## orthorhombic Al2CuIr (space group Cmme), -1.2% biaxial strain in the (010) plane
DFT (PBE) results
calculated band gap: 0.00 eV

## tetragonal ordered Rb0.5K0.5MgF3 (space group P4/mmm), -2.4% biaxial strain in the (001) plane, other dimensions held
HSE06@PBE results
calculated band gap: 9.95 eV

## trigonal In2S3 (space group P-3m1), +1% biaxial strain in the (0001) plane
GW (G0W0@LDA) results
calculated band gap: 1.18 eV
measured: In2S3 (γ, P-3m1): optical gap 1.88 eV (300 K, As-doped, absorption)

## Ga8Se7S (space group P3m1), at 1.5 GPa
PBE+D3(BJ) results
calculated band gap: 0.80 eV

## rhombohedral ordered GaP0.25As0.75 (space group R3m)
AM05 results
calculated band gap: 0.36 eV
measured: GaP0.25As0.75 (alloy, F-43m): band gap 1.72 eV (film, photoluminescence)

## Sr2SnPbO6 (space group Pmm2), on the lattice of Sr2SnTiO6
DFT (PBEsol) results
calculated band gap: 0.71 eV

## orthorhombic ordered Zr0.75Ti0.25O2 (space group C222)
DFT (PBEsol) results
calculated band gap: 2.95 eV

## tetragonal rutile SnO2
MS2 results
calculated band gap: 1.30 eV
measured: band gap 3.54 eV (rutile, 298 K, direct)

## α-NaS
HSE06@PBE results
calculated band gap: 1.85 eV

## tetragonal GeSi2 (space group I-4m2), -2% uniaxial strain along [001]
GW (G0W0@PBE) results
calculated band gap: 0.73 eV

## Cs2LuAgI6 (space group Fm-3m), +1.5% shear strain between [110] and [001]
revPBE+D3(BJ) results
calculated band gap: 2.19 eV

## tetragonal Al2NiCo (space group P4/mmm), -1.2% biaxial strain in the (100) plane
DFT-LDA results
calculated band gap: 0.00 eV